Computed values

MnAl6 (Cmcm), -2.4% uniaxial strain along [010] by GGA-PBEsol -> volume 14.8 Å³/atom
tetragonal Hf2ZrGeO8 (I-42m, No. 121) by r²SCAN -> volume 10.8 Å³/atom
monoclinic PtSi2 (C2/m, No. 12) by PET-OMat-S (machine-learned potential) -> volume 16.0 Å³/atom
rhombohedral V2TiTa2C5 (R3m, No. 160) by SevenNet-l3i5 (machine-learned potential) -> volume 10.2 Å³/atom
cubic SiCl4 (I-43m, No. 217) by PET-OMat-S+D3(BJ) (machine-learned potential) -> volume 33.5 Å³/atom
MgAl2O4 spinel (Fd-3m, No. 227), biaxial ε_∥ = -1%, (110) plane by GGA-PBEsol -> volume 9.4 Å³/atom; vs measured: unstrained MgAl2O4 (Fd-3m): volume = 9.42 Å³/atom (diffraction)
tetragonal Sr2ZrPdO6 (P4/mmm, No. 123), P4/mmm-type order, 67% pairs of dissimilar atoms by r²SCAN -> volume 13.2 Å³/atom
orthorhombic V2MoO8 (Cmm2, No. 35) by GGA-PBEsol -> volume 12.8 Å³/atom; vs measured: volume = 13.18 Å³/atom (diffraction)